First-principles data

HSE06 run on Zn5In2S8 in I-4m2 finished: calculated band gap = 2.66 eV [experiment: Zn5In2S8 (P3m1): band gap = 2.88 eV (powder, diffuse reflectance)]
HSE06 run on NaBiS2 in R3m finished: electron effective mass = 0.25 m_e
r2SCAN run on La2Co4GeSb3 in P-4m2 finished: density of states within about 0.2 eV of the Fermi level = 0.684 states/eV per atom, spin polarisation near the Fermi level = -14.52 %, largest spin moment on one atom = 1.178 μB
BEEF-vdW run on Ti5ZnSi2 in I4/mmm (remark: doubtful: it includes the strain energy of another functional's geometry) finished: formation energy = -0.31 eV/atom
r2SCAN run on Mn2CoSn in F-43m, at 15 GPa finished: volume = 13.5 Å³/atom
SCAN run on PtZn7 in Fm-3m finished: density of states within about 0.2 eV of the Fermi level = 0.220 states/eV per atom
PET-OMAD-S (machine-learned potential) run on orthorhombic CaZrO3, -0.8% uniaxial strain along [010] finished: energy relative to the unstrained cell = 0.626 meV/atom, uniaxial stress, positive in tension = -1.963 GPa
LDA run on WS3 in Pm-3m, +1% uniaxial strain along [111] (remark: doubtful: the k-mesh, or the interpolation on it, may be too coarse) finished: energy relative to the unstrained cell = 0.489 meV/atom, uniaxial stress, positive in tension = 0.671 GPa